Simulation summary

1. TiZrAs₂(112̄0) surface (No. 186), 9.2-Å-thick slab: r2SCAN D(E) averaged from about 0.2 eV below to about 0.2 eV above EF 0.624 states/eV per atom
2. Pd₆BaSb₄ (No. 187), germanium-for-antimony substitution (Ge_Sb) (9-fold site), on 1 of 12 sublattice sites: r2SCAN D(E) averaged from about 0.4 eV below to about 0.4 eV above EF 0.471 states/eV per atom
3. In₂NiY (No. 63): r2SCAN a-axis length 4.318 Å, lattice constant b 10.47 Å, unit cell dimension c 7.290 Å [expt.: a = 4.315, b = 10.42, c = 7.3 Å (diffraction, on the paper's own axes)]
4. Ga₂SbS₄ (No. 87), arsenic-for-antimony substitution (As_Sb), on 1 of 4 sublattice sites: r2SCAN a-axis length 7.342 Å, unit cell dimension c 6.095 Å, mean dopant–neighbour distance over the 4 closest atoms 2.610 Å, per-atom volume change ΔV/V0 -1.354 %